Calculated properties

Formula  Symmetry  System  expt.  Functional  Remark  Mean atomic volume [Å^3/atom]
NaLiGeTeO6  R3, rhombohedral  (0001) in-plane biaxial strain of +2%  -  PET-MAD-S 1.6 (machine-learned potential)  -  12
CeIr3B  Pm-3m, cubic  (001) in-plane biaxial strain of -0.8%  -  MACE-MPA-0 (machine-learned potential)  -  15
Zr2FeZn3  P63/mmc, hexagonal  -  -  PBEsol  -  15
C5H5NO3  Pnma  at 4 GPa  C5H5NO3 (Pnma) at ambient pressure: volume 10.29 Å³/atom (293 K, diffraction)  SevenNet-0+D3(BJ) (machine-learned potential)  -  8
Mn3Ni5  Cmmm, orthorhombic  +1% strain applied along the [010] axis  -  PBEsol  -  11
GeTiSe3  R-3, rhombohedral  -  -  r2SCAN+D3(BJ)  -  23
Ta3TiC2Ge2  P3m1, trigonal  -  -  rMS-RPBEl  -  14
Rh7Co  Fm-3m, cubic  -  -  r2SCAN  not the ground state; doubtful  14
Ti2WCo3AlGe2  Pm, monoclinic  -  -  PET-OMat-S (machine-learned potential)  -  14
CdZnSeTe  Cc, monoclinic  -  -  Stillinger-Weber (force field)  -  28
Sc3AlN4  R-3m, rhombohedral  -  -  PBEsol  -  10
C9H6AuClN3PS3  P-1  at 6 GPa  C9H6AuClN3PS3 (P-1) at ambient pressure: volume 14.09 Å³/atom (100 K, diffraction)  PET-OMat-S+D3(BJ) (machine-learned potential)  -  11
CsCd4Bi3  P4/mmm, tetragonal  -  -  MACE-MPA-0 (machine-learned potential)  -  35
RuPt  P4/mmm, tetragonal  -  -  r2SCAN-L  -  15
La3Ag3Si2Ge  P-62m  -  -  PET-OMat-S (machine-learned potential)  -  23
BaCrPO6  P312, trigonal  -  -  r2SCAN  -  13